Computed values

Q: What does r²SCAN give for Cr₆AlSi₂B₆ [Cmmm] (remark: the magnetic order is undecided)?
A: The largest atom-resolved magnetic moment is 0.37 μB and the energy by which FM order is favored over the best competing order is -2 meV per magnetic atom.

Q: What does r2SCAN+U give for Mg₈Ni₃Mn₂O₁₃ [P1] (remark: the magnetic order is undecided)?
A: The largest atom-resolved magnetic moment is 4.22 μB and the energy by which FM order is favored over the best competing order is -18 meV per magnetic atom.

Q: What does r2SCAN+U give for SrMn(CO₃)₂ [P-1]?
A: The largest atom-resolved magnetic moment is 4.27 μB, the magnetization is 0.00 T and the energy by which FM order is favored over the best competing order is -4 meV per magnetic atom.

Q: What does r²SCAN give for BaMn₂OTe₂ [Imm2]?
A: The largest atom-resolved magnetic moment is 3.70 μB, the magnetization is 0.00 T and the energy by which FM order is favored over the best competing order is -119 meV per magnetic atom.

When Bi2CuO4 (P4/ncc) is measured, the ordered moment is 0.85 μB (for Cu, by neutron diffraction).
Q: What does r2SCAN+U give for kusachiite (Bi₂CuO₄)?
A: The largest atom-resolved magnetic moment is 0.65 μB, the magnetization is 0.00 T and the energy by which FM order is favored over the best competing order is -8 meV per magnetic atom.

Task: estimate the r2SCAN+U result for Cs2VO3 [Cmcm].
Answer: largest atom-resolved magnetic moment 0.66 μB, magnetization 0.00 T and energy by which FM order is favored over the best competing order -87 meV per magnetic atom

When CuO (C2/c) is measured, the ordered moment is 0.6 μB (for Cu, approximate).
Task: estimate the r2SCAN+U result for monoclinic CuO [C2/c].
Answer: largest atom-resolved magnetic moment 0.64 μB, magnetization 0.00 T and energy by which FM order is favored over the best competing order -25 meV per magnetic atom

Q: What does r²SCAN give for ZnSc₇N₈ [Fm-3m] (remark: the magnetic order is undecided)?
A: The largest atom-resolved magnetic moment is 0.12 μB, the magnetization is 0.05 T and the absolute DOS spin polarization at EF is 56 %.

Task: estimate the r2SCAN+U result for FeTi₃Nb₂O₁₂ [Pmna].
Answer: largest atom-resolved magnetic moment 3.44 μB, magnetization 0.00 T and energy by which FM order is favored over the best competing order -4 meV per magnetic atom

Experiment gives CuFeO2 (R-3m) an ordered moment of 4.4 μB (for Fe, by neutron diffraction) and a saturation moment per atom of 1.25 μB (delafossite, rhombohedral, powder, in a saturating field, 8 K, pulsed-field magnetization).
Q: What does r2SCAN+rVV10 give for 3R-CuFeO₂?
A: The largest atom-resolved magnetic moment is 3.86 μB, the magnetization is 0.00 T and the energy by which FM order is favored over the best competing order is -35 meV per magnetic atom.

Task: estimate the r2SCAN+U result for Ba₃CdCo₂O₆ [C2].
Answer: largest atom-resolved magnetic moment 2.40 μB, magnetization 0.00 T and energy by which FM order is favored over the best competing order -52 meV per magnetic atom

Q: What does r2SCAN+U give for LiNiO2 [P21/m]?
A: The largest atom-resolved magnetic moment is 0.95 μB, the magnetization is 0.00 T and the energy by which FM order is favored over the best competing order is -45 meV per magnetic atom.

Task: estimate the r²SCAN result for FeCo2B3 [Cmcm] (remark: the magnetic order is undecided).
Answer: largest atom-resolved magnetic moment 1.18 μB, magnetization 0.00 T, absolute DOS spin polarization at EF 0.00 % and energy by which FM order is favored over the best competing order -2 meV per magnetic atom

Task: estimate the r2SCAN+U result for Ir₂MoO₆ [P4₂/mnm].
Answer: largest atom-resolved magnetic moment 1.00 μB, magnetization 0.00 T, absolute DOS spin polarization at EF 0.00 % and energy by which FM order is favored over the best competing order -16 meV per magnetic atom

Q: What does r2SCAN+U+rVV10 give for Mg₇MnO₆(AsO₄)₂ [P3]?
A: The largest atom-resolved magnetic moment is 2.61 μB, the magnetization is 0.00 T and the energy by which FM order is favored over the best competing order is -2 meV per magnetic atom.

Q: What does r²SCAN give for Fe₂CoP₆ [P-1]?
A: The largest atom-resolved magnetic moment is 0.71 μB and the magnetization is 0.00 T.

In experiments on CuCrS2 (R3m), the ordered moment is 2.37 μB (for Cr, by neutron diffraction).
Task: estimate the r2SCAN+rVV10 result for CuCrS₂ [P6₃mc].
Answer: largest atom-resolved magnetic moment 2.73 μB, magnetization 0.00 T and energy by which FM order is favored over the best competing order -2 meV per magnetic atom

Q: What does r²SCAN give for BaPbNbVO₆ [F-43m]?
A: The largest atom-resolved magnetic moment is 1.40 μB, the magnetization is 0.00 T, the absolute DOS spin polarization at EF is 0.00 % and the energy by which FM order is favored over the best competing order is -35 meV per magnetic atom.

Q: What does r2SCAN+U give for KMnFeO₄ [P2₁/m] (remark: the magnetic order is undecided)?
A: The largest atom-resolved magnetic moment is 3.95 μB, the magnetization is 0.25 T and the energy by which FM order is favored over the best competing order is -32 meV per magnetic atom.

Task: estimate the r2SCAN+rVV10 result for Rb2TiF5 [P4/mmm] (remark: the magnetic order is undecided).
Answer: largest atom-resolved magnetic moment 0.69 μB and magnetization 0.08 T

Q: What does r²SCAN give for Nb₂VGe₂ [P4/mbm]?
A: The largest atom-resolved magnetic moment is 1.19 μB, the magnetization is 0.13 T, the absolute DOS spin polarization at EF is 36 % and the energy by which FM order is favored over the best competing order is 43 meV per magnetic atom.

Task: estimate the r2SCAN+U result for AlV₃O₆F₂ [Pmm2] (remark: the magnetic order is undecided).
Answer: largest atom-resolved magnetic moment 1.43 μB, magnetization 0.39 T and energy by which FM order is favored over the best competing order 1 meV per magnetic atom

Q: What does r²SCAN give for FeCo₆Ni₃ [P4/mmm]?
A: The largest atom-resolved magnetic moment is 2.89 μB, the magnetization is 1.71 T, the absolute DOS spin polarization at EF is 66 % and the energy by which FM order is favored over the best competing order is 15 meV per magnetic atom.

Q: What does r2SCAN+U give for LiCr(TeO3)2 [P21]?
A: The largest atom-resolved magnetic moment is 2.42 μB, the magnetization is 0.00 T and the energy by which FM order is favored over the best competing order is -2 meV per magnetic atom.

Q: What does r2SCAN+U give for Cu5V2O8 [P-4]?
A: The largest atom-resolved magnetic moment is 0.29 μB, the magnetization is 0.06 T, the absolute DOS spin polarization at EF is 100 % and the energy by which FM order is favored over the best competing order is 5 meV per magnetic atom.

Task: estimate the r2SCAN+U result for PbFe₂O₄ [Pnma].
Answer: largest atom-resolved magnetic moment 3.98 μB, magnetization 0.00 T and energy by which FM order is favored over the best competing order -96 meV per magnetic atom

Task: estimate the r2SCAN+U result for Ge₂WO₆ [P4₂/mnm].
Answer: largest atom-resolved magnetic moment 0.92 μB, magnetization 0.00 T and energy by which FM order is favored over the best competing order -15 meV per magnetic atom

Q: What does r2SCAN+U give for BaCrP₂O₇ [P-1]?
A: The largest atom-resolved magnetic moment is 3.09 μB, the magnetization is 0.00 T and the energy by which FM order is favored over the best competing order is -4 meV per magnetic atom.

Q: What does r²SCAN give for HfTiNb2 [F-43m]?
A: The largest atom-resolved magnetic moment is 1.12 μB, the magnetization is 0.23 T, the absolute DOS spin polarization at EF is 32 % and the energy by which FM order is favored over the best competing order is 75 meV per magnetic atom.

Task: estimate the r²SCAN result for Mn2CoIr6Ga2Ge [Immm].
Answer: largest atom-resolved magnetic moment 3.73 μB, magnetization 0.79 T, absolute DOS spin polarization at EF 79 % and energy by which FM order is favored over the best competing order 54 meV per magnetic atom

Task: estimate the r2SCAN+U result for BaNi₄O₈ [P-3m1].
Answer: largest atom-resolved magnetic moment 1.63 μB, magnetization 0.00 T and energy by which FM order is favored over the best competing order -4 meV per magnetic atom

Q: What does r²SCAN give for Mn₂HF₃ [P4₂/m]?
A: The largest atom-resolved magnetic moment is 4.21 μB, the magnetization is 0.00 T and the energy by which FM order is favored over the best competing order is -71 meV per magnetic atom.